Computed values

BaPd2BiSb (space group P4/nmm)
functional: r2SCAN
volume: 25 Å³/atom

PrTmCo2O6 (space group R3, no. 146)
functional: r2SCAN
volume: 10 Å³/atom

K3BaSbTe (space group Pmma, no. 51)
functional: r2SCAN+rVV10
volume: 37 Å³/atom

Zn2SCl2 (space group I-4m2, no. 119)
functional: r2SCAN+D4
volume: 22 Å³/atom

wolframite-type scandium orthotantalate
functional: r2SCAN
volume: 12 Å³/atom

KNbTe2 (space group P-6m2, no. 187)
functional: r2SCAN+rVV10
volume: 28 Å³/atom

SbOF (space group Aem2)
functional: r2SCAN+D4
volume: 17 Å³/atom
experiment: SbOF (Pnma): volume = 16.62 Å³/atom (diffraction)

CoCuBe2 (space group P4/mmm, no. 123)
functional: r2SCAN
volume: 9 Å³/atom

Ca2Au2PbBi (space group P3m1, no. 156)
functional: r2SCAN
volume: 26 Å³/atom

Mo2MnB4 (space group Immm, no. 71)
functional: r2SCAN
volume: 9 Å³/atom

MgCdSi2As4 (space group Pc, no. 7)
functional: r2SCAN+rVV10
volume: 24 Å³/atom

BaIn3Al (space group I4mm, no. 107)
functional: PBEsol
volume: 27 Å³/atom

KIn2Sn2 (space group I4/mmm)
functional: r2SCAN
volume: 32 Å³/atom

CsAuCl3 (space group I4/mcm, no. 140), no spin
functional: r2SCAN+rVV10
volume: 29 Å³/atom
experiment: CsAuCl3 (Fm-3m): volume = 28.61 Å³/atom (diffraction)

OsBe2 (space group I4/mmm, no. 139)
functional: r2SCAN
volume: 10 Å³/atom

Ag2PtBr6 (space group C2/m, no. 12)
functional: r2SCAN+rVV10
volume: 26 Å³/atom

KLaHf2O6 (space group Cm, no. 8)
functional: r2SCAN
volume: 14 Å³/atom

CaZn(SeCN)4 (space group I-4, no. 82)
functional: r2SCAN
volume: 23 Å³/atom

Ca3Ag7Ga2 (space group R-3m, no. 166)
functional: r2SCAN
volume: 21 Å³/atom

Nd2Zn3P4 (space group P6_3/mmc, no. 194)
functional: r2SCAN
volume: 21 Å³/atom

Rb2(NO2)Br (space group Cm, no. 8)
functional: r2SCAN+rVV10
volume: 27 Å³/atom

BaPb2Sb2As2 (space group R-3m, no. 166)
functional: r2SCAN
volume: 32 Å³/atom

ScGe2AsI2 (space group P3m1, no. 156)
functional: r2SCAN+rVV10
volume: 30 Å³/atom

TlCuThTe3 (space group Cmcm)
functional: r2SCAN+rVV10
volume: 32 Å³/atom